{"formula": "InSbSTe2", "sg": "R3m", "case": "freestanding sheet, 1 layer", "xc": "LDA", "remark": "doubtful", "ionization energy [eV]": 5.7}
{"formula": "NiBrI", "sg": "R3m", "case": "neutral H interstitial, 24-atom cell, from the pure elements", "xc": "PET-OMat-S+D3(BJ) (machine-learned potential)", "energy of formation [eV]": 0.6}
{"formula": "Cd4SSeTe2", "sg": "R3m", "xc": "Stillinger-Weber (force field)", "bulk modulus K [GPa]": 48}
{"formula": "GaAlPSb", "sg": "R3m", "xc": "PBEsol", "cell length a [angstrom]": 4.103, "c [angstrom]": 20.21}
{"formula": "Al2NiAg", "sg": "P2/m", "xc": "PBE", "N(E) within ~0.4 eV of EF [states/eV per atom]": 0.403, "energy of mixing ΔE_mix (reference states: AlAg and AlNi, both in space group R-3m) [meV/atom]": 72.01}
{"formula": "D03 Fe3Ga", "xc": "MACE-MPA-0 (machine-learned potential)", "cell volume per atom [Å^3/atom]": 12, "measured": "Fe3Ga (Pm-3m): volume = 12.67 Å³/atom (diffraction)"}
{"formula": "Hf5Sb4", "sg": "P6_3/mcm", "case": "Ta_Hf center (14-fold site), 1 in 20", "xc": "PBE", "substitution energy [eV]": 1.1}
{"formula": "Ti4Si3Ge", "sg": "P2/m", "case": "neutral Ti vacancy (site 2 of 2), 32-atom cell", "xc": "LDA", "N(E) within ~0.4 eV of EF [states/eV per atom]": 0.633}
{"formula": "TiSnSi8C10", "sg": "Pm", "xc": "mBJ", "remark": "doubtful", "harmonic average of the effective mass of holes over crystal directions [m₀]": 1.423}
{"formula": "4H-Ge(0001) slab", "case": "13.4 Å film, hydrogen-capped", "xc": "HSEsol", "ionization energy [eV]": 4.7}
{"formula": "Ge3Si2C3", "sg": "P3m1", "xc": "GFN1-xTB (tight binding)", "N(E) within ~0.4 eV of EF [states/eV per atom]": 0.144}
{"formula": "Mn3CoIr2Ge6", "sg": "Cmmm", "xc": "PBEsol", "mean interatomic distance between iridium and its 10 nearest neighbouring atoms [angstrom]": 2.556}
{"formula": "TiMo2WGe8", "sg": "Pm", "xc": "PBE+rVV10L", "calculated band gap [eV]": 0.0}
{"formula": "LiFeAs", "sg": "P4/nmm", "xc": "PW91", "N(E) within ~0.4 eV of EF [states/eV per atom]": 0.604, "spin polarisation of the electronic states near the Fermi level [%]": -29.21, "largest single-site spin moment (m_max) [Bohr magnetons]": 0.346}
{"formula": "Ga6Te5Se", "case": "freestanding sheet", "xc": "PET-OMAD-S+D3(BJ) (machine-learned potential)", "remark": "doubtful: the cell and its end members may not have kept one structure", "E_mix (reference: GaSe and GaTe sheets of the same type) [meV/atom]": 4.689}
{"formula": "Sb4SeS3Te2", "sg": "Pm", "xc": "LDA", "remark": "doubtful: it includes the strain energy of another functional's geometry", "energy of mixing ΔE_mix (reference states: Sb2Se2Te and Sb2S2Te, both in space group R-3m) [meV/atom]": -0.348}